tetragonal intermetallic IrCo₂Pt₂ in No. 85
functional: r²SCAN
volume: 14 Å³ per atom

trigonal Fe₆SiC₂F₆ in No. 162
functional: r2SCAN+rVV10
volume: 11 Å³ per atom

Cu3Au-type SnPd₃, ε_biax = -1% in the (001) plane
functional: LAK
volume: 17 Å³ per atom
expt.: unstrained SnPd3 (Pm-3m): volume = 15.61 Å³/atom (diffraction)

rhombohedral intermetallic ScHf₂Fe₉ in No. 166, -3% [0001] uniaxial strain
functional: PBEsol
volume: 13 Å³ per atom

tetragonal HfNb₂N (hafnium niobium nitride) in No. 129
functional: HSE06
volume: 15 Å³ per atom

Mg2Ta2O7 in C2/m, -0.5% uniaxial strain along [100]
functional: r²SCAN
volume: 14 Å³ per atom

hexagonal Ti₆GaSi (titanium gallium silicide) in No. 187
functional: MS2
volume: 16 Å³ per atom

orthorhombic intermetallic RhAlCu₂ in No. 25, ε_biax = -1% in the (001) plane
functional: SevenNet-0 (machine-learned potential)
volume: 13 Å³ per atom

monoclinic Sn₂Mg₂P₃As in No. 5
functional: r²SCAN
volume: 26 Å³ per atom

monoclinic intermetallic Cr₂Mn in No. 12, ε_biax = +1.5% in the (010) plane
functional: PET-OMat-S (machine-learned potential)
volume: 12 Å³ per atom

rhombohedral silver orthotellurate in No. 148
functional: PBEsol
volume: 14 Å³ per atom

tetragonal intermetallic SrMgCoGa₂ in No. 123, collinear AFM, moments changing sign from one (100) plane to the next
functional: PBEsol
volume: 20 Å³ per atom

cubic intermetallic HfMnRhCo in No. 216
functional: PET-OMat-S (machine-learned potential)
volume: 15 Å³ per atom

rhombohedral NbVRu₃Si₂ (niobium vanadium ruthenium silicide) in No. 160, ε_biax = +1% in the (0001) plane
functional: r²SCAN
volume: 15 Å³ per atom

Mn4FePt3 in Pmmm
functional: PBEsol
volume: 14 Å³ per atom

orthorhombic intermetallic Ti₃MoPb₂ in No. 65
functional: HSE06
volume: 18 Å³ per atom

rhombohedral KCd₂Mg₂As₃ (potassium cadmium magnesium arsenide) in No. 166
functional: PBEsol
volume: 25 Å³ per atom

orthorhombic TaSi₃C₄ in No. 38
functional: PBEsol
volume: 11 Å³ per atom

tetragonal SnMg₂SiN₄ in No. 121, -0.5% [001] uniaxial strain
functional: PBEsol
volume: 12 Å³ per atom

tetragonal intermetallic CuAuSn in No. 139, ε_biax = +3% in the (001) plane
functional: PBEsol
volume: 18 Å³ per atom

monoclinic PbHgTe₂ (lead mercury telluride) in No. 12, R3̄m-ordered
functional: MACE-MPA-0 (machine-learned potential)
volume: 33 Å³ per atom

SnGeSi4N8 in Pm, -0.5% uniaxial strain along [100]
functional: PBEsol
volume: 12 Å³ per atom

monoclinic intermetallic La₂Pd₄Pt₂Al in No. 12
functional: PBEsol
volume: 18 Å³ per atom

MgY2Ni4Si3 in P-4m2
functional: PET-OMat-S (machine-learned potential)
volume: 16 Å³ per atom